Q: What does PET-OMat-S (machine-learned potential) give for Sc2GaN3 (I4/mmm) (remark: without LO-TO splitting)?
A: The maximum zone-center phonon frequency (no LO-TO splitting) is 640 cm⁻¹.

Q: What does DFT (LDA) give for Zn$_{4}$P$_{3}$ (R$\bar{3}$m, #166) (remark: without LO-TO splitting)?
A: The maximum zone-center phonon frequency (no LO-TO splitting) is 237 cm⁻¹.

Task: estimate the DFT (PBEsol) result for a two-dimensional structure of Sn$_{2}$GeSe$_{6}$ (biaxially strained in plane by +1.5%) (remark: without LO-TO splitting).
Answer: maximum zone-center phonon frequency (no LO-TO splitting) 268 cm⁻¹

Task: estimate the DFT (LDA) result for Si2CGe (P3m1) (-2.4% uniaxial strain along [0001]) (remark: without LO-TO splitting).
Answer: maximum zone-center phonon frequency (no LO-TO splitting) 757 cm⁻¹

Q: What does PET-OMAD-S (machine-learned potential) give for Cd7SeTe6 (R-3m) (remark: without LO-TO splitting)?
A: The maximum zone-center phonon frequency (no LO-TO splitting) is 128 cm⁻¹.

Task: estimate the PET-OMAD-S (machine-learned potential) result for Mg$_{5}$Se$_{4}$Te (Imm2, #44) (remark: without LO-TO splitting).
Answer: maximum zone-center phonon frequency (no LO-TO splitting) 300 cm⁻¹

Q: What does DFT (PBEsol) give for Sc2InN3 (Immm) (+6.75% shear strain between [100] and [010]) (remark: without LO-TO splitting)?
A: The maximum zone-center phonon frequency (no LO-TO splitting) is 546 cm⁻¹.

Q: What does PET-OMAD-S (machine-learned potential) give for Hg$_{3}$Sn (C2/m, #12) (in the unit cell of In$_{3}$Sn) (remark: doubtful; without LO-TO splitting)?
A: The maximum zone-center phonon frequency (no LO-TO splitting) is 109 cm⁻¹.

Task: estimate the DFT (PBE) result for LaIn2Sn (P4/mmm) (remark: without LO-TO splitting).
Answer: maximum zone-center phonon frequency (no LO-TO splitting) 142 cm⁻¹

Task: estimate the PET-MAD-S 1.6 (machine-learned potential) result for Sc$_{3}$Y$_{2}$AlN$_{6}$ (C2/m, #12) (remark: without LO-TO splitting).
Answer: maximum zone-center phonon frequency (no LO-TO splitting) 652 cm⁻¹

Task: estimate the DFT (PBEsol) result for ilmenite-type LiAsO$_{3}$ (remark: without LO-TO splitting).
Answer: maximum zone-center phonon frequency (no LO-TO splitting) 714 cm⁻¹

Q: What does GFN1-xTB (tight binding) give for In$_{5}$PAs$_{4}$ (I$\bar{4}$m2, #119) (remark: without LO-TO splitting)?
A: The maximum zone-center phonon frequency (no LO-TO splitting) is 334 cm⁻¹.

Task: estimate the DFT (PBEsol) result for CaF2-type CoSi$_{2}$ (-2.25% (111) biaxial strain, out-of-plane dimension fixed) (remark: without LO-TO splitting).
Answer: maximum zone-center phonon frequency (no LO-TO splitting) 380 cm⁻¹

Q: What does DFT (LDA) give for Zn$_{2}$SeTe (R3m, #160) (remark: without LO-TO splitting)?
A: The maximum zone-center phonon frequency (no LO-TO splitting) is 223 cm⁻¹.

Task: estimate the DFT (PBEsol) result for TiMo (Cmmm) (+1.2% shear strain between [100] and [010]) (remark: without LO-TO splitting).
Answer: maximum zone-center phonon frequency (no LO-TO splitting) 238 cm⁻¹

Task: estimate the PET-OMAD-S (machine-learned potential) result for Sn3N4 (P31c) (remark: without LO-TO splitting).
Answer: maximum zone-center phonon frequency (no LO-TO splitting) 757 cm⁻¹

Task: estimate the PET-MAD-S 1.6 (machine-learned potential) result for LiSrAlF$_{6}$ (P312, #149) (remark: without LO-TO splitting).
Answer: maximum zone-center phonon frequency (no LO-TO splitting) 584 cm⁻¹

Q: What does MACE-MPA-0 (machine-learned potential) give for RuIrSi2 (P21) (remark: without LO-TO splitting)?
A: The maximum zone-center phonon frequency (no LO-TO splitting) is 370 cm⁻¹.

Q: What does r²SCAN+D3(BJ)-ATM give for zinc-blende BP (F-43m) (+1.5% biaxial strain in the (001) plane) (remark: without LO-TO splitting)?
A: The maximum zone-center phonon frequency (no LO-TO splitting) is 808 cm⁻¹.
Experiment gives unstrained BP (zinc blende, F-43m) a highest zone-centre phonon of 794 cm⁻¹ (300 K, Raman scattering).

Q: What does DFT (r2SCAN) give for hcp Re (uniaxial strain ∥ [1$\bar{1}$00]: +1.6%) (remark: without LO-TO splitting)?
A: The maximum zone-center phonon frequency (no LO-TO splitting) is 111 cm⁻¹.

Q: What does PET-OMat-S (machine-learned potential) give for RhCo2Ni (Pmm2) (remark: without LO-TO splitting)?
A: The maximum zone-center phonon frequency (no LO-TO splitting) is 272 cm⁻¹.

Q: What does Vashishta (force field) give for wurtzite InP (P6$_{3}$mc, #186) (remark: without LO-TO splitting)?
A: The maximum zone-center phonon frequency (no LO-TO splitting) is 358 cm⁻¹.
In the lab, InP (F-43m) shows a highest zone-centre phonon of 304 cm⁻¹ (at room temperature, by Raman scattering, on a single crystal).

Q: What does DFT (PBEsol) give for a two-dimensional structure of SnSSe (remark: without LO-TO splitting)?
A: The maximum zone-center phonon frequency (no LO-TO splitting) is 339 cm⁻¹.

Task: estimate the MACE-MPA-0 (machine-learned potential) result for Zr4Ti3N7 (C2/m) (remark: without LO-TO splitting).
Answer: maximum zone-center phonon frequency (no LO-TO splitting) 517 cm⁻¹